According to r2SCAN+U, Na$_9$Fe$_4$Mo$_5$O$_{24}$(PO$_4$) (R3m, no. 160) has a mean atomic volume of 13.1 Å³/atom.

According to r2SCAN+rVV10, BiFeInTe$_4$ (bismuth iron indium telluride) (Pc, no. 7) has a mean atomic volume of 32.3 Å³/atom.

According to DFT (r2SCAN), AgScMoO5 (Cccm) has a mean atomic volume of 16.9 Å³/atom.

According to r2SCAN+rVV10, Ca$_{38}$Mn$_7$Bi$_{15}$N$_{15}$ (calcium manganese bismuth nitride) (P4/mmm, no. 123) has a mean atomic volume of 21.9 Å³/atom.

According to DFT (r2SCAN), Pa$_2$W$_3$Si$_4$ (protactinium tungsten silicide) (P2$_1$/c, no. 14) has a mean atomic volume of 16.9 Å³/atom.

At the r2SCAN+rVV10 level, Ga$_2$GeTe$_4$ (P2$_1$2$_1$2$_1$, no. 19) shows a mean atomic volume of 30.1 Å³/atom.

At the DFT (r2SCAN) level, cuprite cuprous oxide shows a mean atomic volume of 12.8 Å³/atom. Experiment gives it a volume of 12.97 Å³/atom (diffraction).

At the r2SCAN+rVV10 level, Sn$_2$PO$_4$ (P-3, no. 147) shows a mean atomic volume of 20.6 Å³/atom.

At the DFT (r2SCAN) level, Cu$_2$NbO$_4$F (C2, no. 5) shows a mean atomic volume of 12.6 Å³/atom.

According to r2SCAN+U, lithium nickel oxide (C2/c, no. 15) has a mean atomic volume of 8.3 Å³/atom.

According to DFT (r2SCAN), La2Co15Ni2 (R-3m) has a mean atomic volume of 13.2 Å³/atom.

At the DFT (r2SCAN) level, Y2Zn2TaN5 (Pm) shows a mean atomic volume of 13.3 Å³/atom.

At the r2SCAN+rVV10 level, BiInNbTe$_5$ (bismuth indium niobium telluride) (P2$_1$/m, no. 11) shows a mean atomic volume of 32.5 Å³/atom.

At the DFT (r2SCAN) level, SrLaMo intermetallic (P4/nmm, no. 129) shows a mean atomic volume of 37.0 Å³/atom.

At the DFT (r2SCAN) level, Ni$_2$WAl intermetallic (P-1, no. 2) shows a mean atomic volume of 12.6 Å³/atom.

According to DFT (r2SCAN), InGaO (indium gallium oxide) (P3m1, no. 156) has a mean atomic volume of 18.5 Å³/atom.

At the r2SCAN+rVV10 level, Cu$_3$SF (P2$_1$, no. 4) shows a mean atomic volume of 13.5 Å³/atom.

According to r2SCAN+U, Sc$_3$WO$_6$ (scandium tungsten oxide) (R-3, no. 148) has a mean atomic volume of 11.8 Å³/atom.

At the r2SCAN+rVV10 level, BCN (Cm, no. 8) shows a mean atomic volume of 8.8 Å³/atom.

At the DFT (r2SCAN) level, Ti2NbAl (Pm) shows a mean atomic volume of 16.9 Å³/atom.

According to r2SCAN+rVV10, TlCaCd$_4$O(OH)$_6$F$_5$ (Pm, no. 6) has a mean atomic volume of 11.5 Å³/atom.

At the DFT (r2SCAN) level, GaZrO$_4$ (gallium zirconium oxide) (P-1, no. 2) shows a mean atomic volume of 12.4 Å³/atom.

At the DFT (r2SCAN) level, Ca$_6$Mg$_3$Al intermetallic (P2$_1$/m, no. 11) shows a mean atomic volume of 31.9 Å³/atom.

According to DFT (r2SCAN), Hf$_2$Mn$_3$Si (hafnium manganese silicide) (P6$_3$/mmc, no. 194) has a mean atomic volume of 15.1 Å³/atom.

According to DFT (r2SCAN), Cs4CaI6 (R-3c) has a mean atomic volume of 52.1 Å³/atom.

At the DFT (r2SCAN) level, In$_3$Ge$_2$ (indium germanide) (P2$_1$/m, no. 11) shows a mean atomic volume of 25.8 Å³/atom.

According to r2SCAN+rVV10, W$_2$Fe$_3$Ge (tungsten iron germanide) (P6$_3$/mmc, no. 194) has a mean atomic volume of 12.9 Å³/atom.

At the r2SCAN+rVV10 level, Cu$_3$Sn$_2$O$_5$ (copper tin oxide) (P1, no. 1) shows a mean atomic volume of 11.9 Å³/atom.

According to r2SCAN+U, Cu$_4$Fe$_2$O$_5$ (copper iron oxide) (I-42d, no. 122) has a mean atomic volume of 14.2 Å³/atom.

According to DFT (r2SCAN), ScGe$_3$N$_5$ (Pbca, no. 61) has a mean atomic volume of 12.6 Å³/atom.

At the DFT (r2SCAN) level, La2Rh3C2 (P63/mmc) shows a mean atomic volume of 15.9 Å³/atom.

At the r2SCAN+rVV10 level, OsSe$_6$ (osmium selenide) (C2/m, no. 12) shows a mean atomic volume of 22.5 Å³/atom.